crystal & space group & system & experiment & functional & remark & result \\
\hline
orthorhombic ZnSiN2 & Pna21 & - & a = 5.246, b = 6.28, c = 5.022 Å (powder XRD, on the paper's own axes) & GGA-PBEsol & - & cell length a 5.240 Å; b-axis length 6.241 Å; c-axis lattice parameter 5.029 Å; mass density 4.906 g/cc; average nearest-neighbor distance 1.815 Å; minimum atomic pair distance r$_{min}$ 1.741 Å \\
orthorhombic MoNbN$_{2}$ & Pmm2, orthorhombic & W$_{Nb}$, 1 out of 8 & - & r²SCAN & - & cell length a 2.857 Å; b-axis length 2.900 Å; c-axis lattice parameter 5.025 Å; ⟨d⟩ from the doped site to its 6 NNs 2.173 Å; relative variation of the volume per atom -0.389 % \\
monoclinic CrWSi$_{4}$(100) surface & C2/m, monoclinic & film thickness 11.5 Å & - & GGA-PBEsol & doubtful & surface energy per unit area 2.66 J m⁻² \\
rhombohedral GaAuMg$_{2}$Li$_{4}$(11$\bar{2}$0) surface & R3m, rhombohedral & film thickness 6.9 Å & - & SevenNet-l3i5 (machine-learned potential) & - & surface energy per unit area 0.51 J m⁻² \\
orthorhombic magnesium fluoride & Imma, orthorhombic & neutral F$_{i}$, 24-site supercell & - & GGA-PBE & - & maximum host-atom displacement Δr$_{max}$ 0.939 Å \\
α-lithium aluminate & - & P$_{O}$, -0.75% (0001) biaxial strain ({111} of the parent cubic lattice), 1 out of 14 replaced & - & WC & - & total spin magnetic moment of the cell 1 μ_B; highest spin magnetic moment among all atomic sites 0.261 μ_B \\
rhombohedral magnesium tin nitride & R3m, rhombohedral & neutral V$_{N}$ (next to 1 Mg and 3 Sn), 28-site supercell & undoped MgSnN2 (alloy, Fm-3m): band gap = 2.3 eV & r²SCAN & - & theoretical largest eigenvalue gap in the neighborhood of the Fermi level 0.700 eV; theoretical HOMO-LUMO gap 0.000 eV \\
monoclinic PdPtTe$_{4}$ & P2/m, monoclinic & neutral V$_{Te}$ (next to 2 Pd and 1 Pt), vs. pure elements, 24 atoms/cell & - & MACE-MPA-0 (machine-learned potential) & - & E$_{form}$ 1.17 eV \\
monoclinic SnGeSi$_{2}$O$_{8}$ & Pm, monoclinic & - & - & HSE06@PBE & - & theoretical band-gap energy 4.20 eV \\
hexagonal Ge$_{3}$Si$_{3}$N$_{8}$ & P$\bar{6}$, hexagonal & C$_{N}$ (next to 3 Si), 6.25% C doping & - & GGA-PBEsol & - & cell length a 7.899 Å; c-axis lattice parameter 2.990 Å; ⟨d⟩ from the doped site to its 3 NNs 1.823 Å; relative variation of the volume per atom 1.520 % \\
orthorhombic aluminum arsenide & Imm2, orthorhombic & neutral As$_{Al}$, in-plane strain: -1.6% biaxial, plane: (110), cell size: 32 atoms, μ_Al at the Al-rich limit & - & MACE-MPA-0 (machine-learned potential) & - & E$_{form}$ 2.73 eV \\
hexagonal MoVN$_{2}$(11$\bar{2}$0) surface & P$\bar{6}$m2, hexagonal & film thickness 4.2 Å & - & r²SCAN & - & workfunction 3.93 eV \\
monoclinic SnGeSiN$_{4}$ & Pm, monoclinic & Bi$_{Sn}$ (site 1 of 2), 1 out of 4 & - & GGA-PBEsol & - & cell length a 8.094 Å; b-axis length 3.126 Å; c-axis lattice parameter 7.905 Å; ⟨d⟩ from the doped site to its 4 NNs 2.147 Å; relative variation of the volume per atom 0.607 % \\
full-Heusler Ga$_{2}$IrLi & - & Ge$_{Ga}$, 1 out of 16 & - & GGA-PBEsol & - & N(E) within ~0.4 eV of E$_{F}$ 0.384 states/eV per atom \\
MnZnS2 & P3m1 & Fe substituting for Mn, 1 in 9 & - & GGA-PBEsol & not the ground state; doubtful: the moment doesn't fit the electron count, so bands are partly filled on this k-mesh & total spin magnetic moment of the cell 43.34 μ_B; highest spin magnetic moment among all atomic sites 4.138 μ_B \\
alpha-quartz germanium dioxide(0001) surface & P3$_{2}$21, trigonal & film thickness 7.6 Å & - & WC & - & IP 8.20 eV \\
monoclinic AlGa$_{2}$InSb$_{3}$As & Cm, monoclinic & - & - & r²SCAN & - & avg. distance from Sb to its 4 NNs 2.691 Å; avg. distance from As to its 4 NNs 2.572 Å \\
SrCu2Sb2 & P4/nmm & (100) surface, 4.5 Å film & - & r2SCAN+D4 & doubtful & N(E) within ~0.2 eV of E$_{F}$ 0.361 states/eV per atom \\
tetragonal SnZrBa$_{2}$O$_{6}$ & P4/mmm, tetragonal & neutral Ba$_{i}$, vs. pure elements, 30 atoms/cell & - & MACE-MPA-0 (machine-learned potential) & - & E$_{form}$ 7.32 eV \\
MoSiC2 & P63mc & neutral Si vacancy, 32-atom cell, from the pure elements & - & GGA-PBEsol & - & E$_{form}$ 4.29 eV \\
trigonal lanthanum yttrium oxide(11$\bar{2}$0) surface & P$\bar{3}$m1, trigonal & film thickness 3.8 Å & - & HSE & - & IP 5.09 eV \\
WMo & Cmmm & (100) surface, 11.0 Å film & - & GGA-PBEsol & - & average nearest-neighbor distance 2.657 Å; slab thickness d between the centres of the outermost atoms 9.137 Å; minimum atomic pair distance r$_{min}$ 2.609 Å \\
rhombohedral scandium oxide(0001) surface & R$\bar{3}$c, rhombohedral & film thickness 9.4 Å & - & MACE-MPA-0 (machine-learned potential) & - & surface energy per unit area 1.34 J m⁻² \\
orthorhombic NiHfSi$_{2}$(100) surface & Pmn2$_{1}$, orthorhombic & film thickness 5.8 Å & - & GGA-PBE & - & average nearest-neighbor distance 2.451 Å; slab thickness d between the centres of the outermost atoms 4.173 Å; minimum atomic pair distance r$_{min}$ 2.316 Å \\